Computed values

HSE06 hybrid DFT predicts that Ac2CrH6 (Fm-3m) has a theoretical band gap of 0.41 eV. r2SCANh gives RaAlGeH (Pmn2_1) a volume of 22.8 Å³ per atom. r2SCAN meta-GGA predicts that ordered Na0.5Li0.5Cl (Pna2_1) has a volume of 24.3 Å³ per atom. r2SCAN meta-GGA gives Cr7Se9Br3 (Cm) a magnetic moment per atom of 1.11 Bohr magnetons per atom. r2SCAN+rVV10 predicts that Gd2Y3P4 (P-3m1) has a volume of 24.4 Å³ per atom. DFT (PBE) gives NaNbSe2 (P6_3/mmc) a ρ of 5.48 g/cm^3, an energy above the convex hull of competing phases of 13 meV per atom and a cohesive energy of 4.34 eV per atom. DFT (PBE) gives NaBaNbO4 (I-4) a volume of 18.3 Å³ per atom. an independent-particle absorption spectrum (r2SCAN, shifted to G0W0's gap) gives YTh2SiN5 (Pna2_1) (gap: G0W0, wavelength: 589, thickness: 500) a theoretical optical absorption edge minus bandgap of 0.18 eV, a n(589 nm) of 2.78 and an optical birefringence at 589 nm of 0.027. r2SCAN+U predicts that CoMn2F6 (P-1) has a theoretical band gap of 3.18 eV. r2SCAN+U predicts that Mo2O3(PO4)2 (C2/m) has a ΔEf of -2.14 eV per atom. r2SCAN+rVV10 gives molybdenum tribromide (R-3c) a maximum on-site magnetic moment of 2.05 μ_B, a spontaneous magnetization of 0.00 T and an energy gain of the FM state over the most stable alternative spin configuration of -33 meV per magnetic atom. r2SCAN meta-GGA gives antimony telluroiodide (P3m1) a ρ of 5.44 g/cm^3, an energy above the convex hull of competing phases of -29 meV per atom and a cohesive energy of 2.29 eV per atom. In the lab, SbTeI (Pnma) shows a density of 5.96 g/cm³ (298 K, X-ray). r2SCAN+U+V (U and V by linear response) gives KOs2O5F (I41md) (element: Os) a largest magnetic moment on any atom calculated with r2SCAN+U+V of 1.22 μ_B. r2SCAN meta-GGA gives Na3AuTe2 (R-3c) a magnetic moment per atom of 0.00 Bohr magnetons per atom. r2SCAN+U gives MnGe2F6 (C2/c) a ΔEf of -2.46 eV per atom. r2SCAN meta-GGA gives Mn2SiP3 (Imm2) a magnetic moment per atom of 0.00 Bohr magnetons per atom. DFT (PBE) predicts that Cs2TlBr3 (C2/m) has a theoretical band gap of 3.72 eV. HSEsol predicts that Rb2PtTe2 (Immm) has a theoretical minimum direct energy gap of 2.29 eV, a ρ of 6.06 g/cm^3 and an energy above the convex hull of competing phases of -54 meV per atom. r2SCAN meta-GGA predicts that Ca2Bi5 (P4/mbm) has a ρ of 8.34 g/cm^3, an energy above the convex hull of competing phases of 111 meV per atom, a cohesive energy of 2.65 eV per atom and a DOS at the Fermi level of 0.45 per eV per atom. PBE against the same mixture gives PaB12 (Fm-3m) (compare: mixture) an E(compound) − E(competing-phase mixture) in DFT-PBE of -60 meV per atom. r2SCAN+rVV10 gives Zn2(OH)4·5H2O (P1) a ΔEf of -1.13 eV per atom. anisotropic Eliashberg theory in r2SCAN gives BaCu2As2 (I4/mmm) an anisotropic Eliashberg Tc (r2SCAN) of 5.6 K. r2SCAN meta-GGA predicts that Gd2Co7 (R-3m) has a ΔEf of -0.08 eV per atom. r2SCAN+rVV10 gives Pb7S2Br10 (Pm) a magnetic moment per atom of 0.00 Bohr magnetons per atom. G0W0 with spin-orbit coupling gives irarsite (IrAsS) (P213) a theoretical band gap of 2.12 eV. r2SCAN+U predicts that KV4O2F5 (Pmm2) has a maximum on-site magnetic moment of 2.19 μ_B, a spontaneous magnetization of 0.00 T and an energy gain of the FM state over the most stable alternative spin configuration of -220 meV per magnetic atom. an optimally tuned hybrid (PBE-based) gives CsTaN2 (I-42d) an optimally tuned short-range exact-exchange fraction of 15.7 % and a spatial spread of the Wannier orbital on which the hybrid functional is tuned of 2.22 Å². r2SCAN+rVV10 predicts that beta-indium(I) chloride has a volume of 30.6 Å³ per atom. In experiments on InCl (P213), the volume is 29.56 Å³/atom (diffraction). r2SCAN+rVV10 gives SrLaI3 (Cmc2_1) a ΔEf of -1.52 eV per atom. r2SCAN+U gives CrVO3 (R3c) (remark: the magnetic order is undecided) a magnetic moment per atom of 0.00 Bohr magnetons per atom. r2SCAN meta-GGA predicts that the V3Al (110) surface (Pm-3m) has a surface energy per unit area of 2.36 J m-2. r2SCAN meta-GGA gives La2Rh3Sn5 (Ibam) a maximum on-site magnetic moment of 0.24 μ_B, a spontaneous magnetization of 0.00 T, a Fermi-level spin polarization magnitude of 0.0 % and an energy gain of the FM state over the most stable alternative spin configuration of -1 meV per magnetic atom.